We ran LDA on VMnPd6 [P4/mmm] (remark: doubtful: it includes the strain energy of another functional's geometry) and found that its E_f is -0.2 eV/atom.
When BaTiPb2O6 [F-43m] is calculated with MS2 (remark: doubtful: it includes the strain energy of another functional's geometry), the E_f is -2.0 eV/atom.
When Zr3Pt4Ge4 [Immm] is calculated with SOGGA (remark: doubtful: it includes the strain energy of another functional's geometry), the E_f is -0.9 eV/atom.
When RuCo2NiPtAl5 [Amm2] is calculated with PBEsol, the E_f is -0.7 eV/atom.
When CaClI [C2/m] is calculated with r²SCAN+D3(BJ), the E_f is -2.4 eV/atom.
When Cd4SnSe2Te3 [Imm2] is calculated with PBEsol, the E_f is -0.3 eV/atom.
We ran MACE-MPA-0 (machine-learned potential) on Ba3PbO4 [Cmmm] and found that its E_f is -2.2 eV/atom.
When ScAgS2O8 [C2/m] is calculated with MACE-MPA-0 (machine-learned potential), the E_f is -1.9 eV/atom.
We ran r2SCAN on Co7Ir [P-6m2] and found that its E_f is 0.0 eV/atom.
We ran r2SCAN on KIn3Sb2Te2 [P-4m2] and found that its E_f is -0.5 eV/atom.
We ran PBEsol on SrNiPdSi [P-6m2] and found that its E_f is -0.6 eV/atom.
We ran PBEsol on CsKCa2P2 [P4mm] and found that its E_f is -0.8 eV/atom.
We ran r²SCAN+rVV10 on SnSSe [Ima2] and found that its E_f is -0.4 eV/atom.
We ran optB88-vdW on Cs3RhF6 [Fm-3m] and found that its E_f is -2.7 eV/atom.
We ran PBEsol on Na3CrF6 [P-31c] and found that its E_f is -2.8 eV/atom.
When NiZnCl6 [R-3] is calculated with SCAN+rVV10 (remark: doubtful: it includes the strain energy of another functional's geometry), the E_f is -0.8 eV/atom.
We ran SOGGA on Co4Cu5 [I4/mmm] (remark: doubtful: it includes the strain energy of another functional's geometry) and found that its E_f is 0.1 eV/atom.
When Cs2VF2I4 [I4/mmm] is calculated with r2SCAN, the E_f is -1.9 eV/atom.
We ran PBEsol on TaNi3AlGa [P4mm] and found that its E_f is -0.4 eV/atom.
When CdCu2I4 [I-42m] is calculated with LDA, the E_f is -0.6 eV/atom.
We ran LDA on molybdenum monoarsenide (MoAs) [P63/mmc] and found that its E_f is -0.3 eV/atom.
We ran LDA on C54H58Sn2 [P-1] (remark: doubtful: it includes the strain energy of another functional's geometry) and found that its E_f is 0.0 eV/atom.
We ran r²SCAN+D3(BJ)-ATM+SOC on C14H4Br6N4 [P-1] and found that its E_f is 0.0 eV/atom.
When Cr3Cu [Cmmm] is calculated with r2SCAN, the E_f is 0.4 eV/atom.
We ran r2SCAN on P2S2Te [I4/mmm] and found that its E_f is 0.5 eV/atom.
We ran rSCAN on BaFePtO6 [P-31c] (spins ferromagnetic) (remark: doubtful: it includes the strain energy of another functional's geometry) and found that its E_f is -1.4 eV/atom.
We ran PBEsol on Ca2CoAu3 [C2/m] and found that its E_f is -0.4 eV/atom.
We ran SCAN on MgCdZn4Se6 [P3m1] (remark: doubtful: it includes the strain energy of another functional's geometry) and found that its E_f is -0.9 eV/atom.
We ran AM05 on La2S2HF [Ama2] (remark: doubtful: it includes the strain energy of another functional's geometry) and found that its E_f is -2.4 eV/atom.
When trititanium aluminide (Ti3Al) [Pm-3n] is calculated with LDA, the E_f is -0.2 eV/atom. In experiments on Ti3Al (P63/mmc), the formation enthalpy is -100 kJ/mol.
When Li4Ge2S5O [Cm] is calculated with PBEsol, the E_f is -1.0 eV/atom.
When MnNi6Ga [P-6m2] is calculated with MACE-MPA-0 (machine-learned potential), the E_f is -0.2 eV/atom.